Simulation summary

compound  space group  system  theory  result  experiment
Li2PbNb2O7  No. 139  -  DFT (r2SCAN)  calculated Eg^dir 2.642 eV  -
C6H9InF3NO  P21/c  -  rVV10  calculated Eg^dir 3.708 eV  -
C12H10Cl2HgN2O4  No. 2  under 1 GPa  HSE12  calculated Eg^dir 3.667 eV  -
ScBiTe3  No. 2  -  hybrid DFT (HSE06)  calculated Eg^dir 1.635 eV  -
beta-Zn2V2O7  C2/m  +1.8% shear strain between [010] and [100]  hybrid DFT (HSE06)  calculated Eg^dir 4.078 eV; hole conductivity effective mass (directional harmonic mean) 1.914 m_e; strain-induced change in total energy -4.559 meV/atom; shearing stress (τ) -1.654 GPa  -
C3H7NO2  No. 2  -  DD-PBE0  calculated Eg^dir 10.08 eV  -
Mg2SeS  No. 115  [100] axis strained uniaxially by -3%  DFT (r2SCAN)  calculated Eg^dir 3.349 eV  -
Bi2Te2ICl  No. 156  -  r2SCAN-L  calculated Eg^dir 1.215 eV  -
C7H8N4S  No. 4  under 2 GPa  LAK  calculated Eg^dir 2.933 eV  -
C6H12N2PdS4  No. 2  under 1.5 GPa  r2SCAN+rVV10  calculated Eg^dir 2.538 eV  -
Ge2N2O  No. 36  -  DFT (r2SCAN)  calculated Eg^dir 3.468 eV  -
TiPt2S6  No. 148  under 3 GPa  TASK  calculated Eg^dir 1.118 eV  -
Ca2PbCl6  P-31m  +1.5% biaxial strain in the (0001) plane  PBEsol+D3(BJ)  calculated Eg^dir 3.935 eV  -
Li2MgHgN2  R3m  -  HSEsol  calculated Eg^dir 0.436 eV; hole conductivity effective mass (directional harmonic mean) 0.364 m_e  -
Cd5BeS3Te3  No. 8  -1.2% equibiaxial strain in (001)  DFT (PBEsol)  calculated Eg^dir 0.729 eV  -
Kr  No. 229  under 3 GPa  DFT (LDA)  calculated Eg^dir 7.083 eV  Kr (Fm-3m) at ambient pressure: band gap = 11.6 eV (exciton series limit in absorption and reflection)